Calculated properties

- Ti₆GaAlC₂ in #123: MACE-MPA-0 (machine-learned potential) volume 14 Å³ per atom
- InGaAl₂O₆ in #146, R3 atomic arrangement with 88% mixed pairs: SevenNet-l3i5 (machine-learned potential) volume 10 Å³ per atom
- SiC3 in R3m, +1.5% biaxial strain in the (0001) plane: SevenNet-0 (machine-learned potential) volume 8 Å³ per atom
- beryllium in #194: r2SCAN meta-GGA volume 8 Å³ per atom; vs experimental value: volume = 8.11 Å³/atom (diffraction)
- L12 Fe₃Au: DFT (PBEsol) volume 13 Å³ per atom
- AZTS in #121, (100) biaxial strain, ε = +0.8%: PET-OMAD-S (machine-learned potential) volume 22 Å³ per atom
- zinc-blende cadmium(II) sulfide in #216, 3 GPa: DFT (PBE) volume 25 Å³ per atom; vs experimental value: CdS (F-43m) at ambient pressure: volume = 24.81 Å³/atom (diffraction)
- zinc(II) sulfide in #186: PET-MAD-S 1.6+D3(BJ) (machine-learned potential) volume 19 Å³ per atom; vs experimental value: volume = 19.78 Å³/atom (16-layer polytype, diffraction)